1T-TaS<sub>2</sub>, uniaxial [11-20] strain of +3.6%; rVV10 (remark: without LO-TO splitting); highest zone-center phonon frequency: 354 cm⁻¹ [experimental value: unstrained TaS2 (2H, P63/mmc): highest zone-centre phonon 404 cm⁻¹ (single crystal, 300 K, Raman spectroscopy)]
BiGaSeO6 (P312); r²SCAN; volume: 12.0 Å³ per atom
Nb4CN (I-4m2); r2SCAN+SOC; volume: 14.0 Å³ per atom
NaO<sub>2</sub>Cl (C2/c), uniaxial [001] strain of +1%; LDA; volume: 13.7 Å³ per atom
In<sub>4</sub>N<sub>3</sub>P (Cm); PET-OMAD-S (machine-learned potential) (remark: without LO-TO splitting); highest zone-center phonon frequency: 508 cm⁻¹
AuK<sub>4</sub>Cl<sub>3</sub> (Pm-3m); r2SCAN+SOC; volume: 32.7 Å³ per atom
CdCa<sub>2</sub>AsSb (Cmc2<sub>1</sub>); SevenNet-0 (machine-learned potential); volume: 28.1 Å³ per atom
ZnCaSSe (Pmm2); LDA; formation energy: -1.23 eV per atom
Nb<sub>4</sub>N<sub>2</sub>PAs (P-6m2); r²SCAN; density of states within about 0.2 eV of the Fermi level: 0.468 states/eV per atom
CoRuBaAs<sub>2</sub> (I-4m2); GGA-PBEsol; resistivity at 300 K: 39.3 μΩ cm
HfZr2VN4 (P-6m2); r²SCAN; volume: 11.1 Å³ per atom
ScMgNO (P4/mmm); r2SCANh; calculated band gap: 1.97 eV
CdLiSeCl (R3m); r²SCAN (remark: doubtful); hole mass (harmonic mean over directions): 0.393 m_e
hexagonal La<sub>2</sub>O<sub>3</sub> (P-3m1); HSE; calculated smallest direct gap: 5.404 eV [experimental value: La2O3 (C-form, Ia-3): optical gap 5.6 eV (film, onset of strong absorption, UV absorption edge)]
RbPN<sub>2</sub> (Fd-3m); HSE (remark: without LO-TO splitting); highest zone-center phonon frequency: 1302 cm⁻¹
W<sub>3</sub>N<sub>2</sub> (R-3m); r²SCAN; formation energy: 0.05 eV per atom
Zn<sub>2</sub>MgS<sub>2</sub>Te (Imm2); BEEF-vdW; mean electron effective mass: 0.17 electron masses
CuNaF<sub>2</sub> (P6<sub>3</sub>/mmc); GGA-PBEsol; volume: 11.5 Å³ per atom
ScGa2AlN4 (Amm2); MACE-MPA-0 (machine-learned potential); bulk modulus: 149 GPa
RuSc<sub>6</sub>P<sub>2</sub> (P-62m); LDA; calculated band gap: 0.00 eV
AgCs<sub>2</sub>Cl<sub>7</sub> (I4/mmm), uniaxial [001] strain of +1.6%; DD-RSH-CAM; calculated band gap: 2.55 eV
AlNbO4 (I-4m2), -1% biaxial strain in the (001) plane; PET-OMat-S (machine-learned potential); energy relative to the unstrained cell: 2.464 meV/atom; mean in-plane stress, positive in tension: -3.285 GPa
Ge<sub>2</sub>STe (R3m); r2SCAN+rVV10; lowest optical phonon at the zone centre (negative if imaginary): 65.23 cm⁻¹
Au<sub>3</sub>RhTa<sub>4</sub> (I4/mmm); SevenNet-0 (machine-learned potential) (remark: doubtful: it relaxed to a cell whose proportions differ from the given one's by over 8%; without LO-TO splitting); highest zone-center phonon frequency: 147 cm⁻¹